Calculated properties

When β-NaS (+1% (0001) biaxial strain) is calculated with PET-OMat-S (machine-learned potential), the volume is 23.0 Å³/atom. When unstrained NaS (R-3m) is measured, the volume is 26.23 Å³/atom (diffraction).

We ran r²SCAN on CsAg2Br3 (Immm) and found that its lowest zone-center optical phonon frequency (negative if imaginary) is 25.29 cm-1.

We ran HSE06 on CuPO4 (I-4) and found that its calculated Eg^dir is 2.186 eV.

When Sr6ZrO8 (Fm-3m) (+4.5% uniaxial strain along [111], other dimensions held) is calculated with CAM-B3LYP, the calculated E_gap is 8.00 eV.

We ran PBEsol on ScAg5 (P4/mmm) and found that its formation energy from the elements is -0.11 eV/atom.

When PtS (P4_2/m) (-1.5% uniaxial deformation along [110]) is calculated with PBEsol (remark: without LO-TO splitting), the highest Γ-point phonon frequency is 448 cm-1.

When Pd2AuZn3 (P4/mmm) is calculated with HSE06, the lowest zone-center optical phonon frequency (negative if imaginary) is 59.38 cm-1.

When Ba2LuO3Br (P4/nmm) is calculated with r²SCAN, the theoretical density is 6.611 g/cm^3, the average nearest-neighbour interatomic distance is 2.443 Å, the unit-cell parameter a is 4.352 Å, the lattice constant c is 15.32 Å and the avg. NN distance at the Lu site (5 neighbors) is 2.176 Å.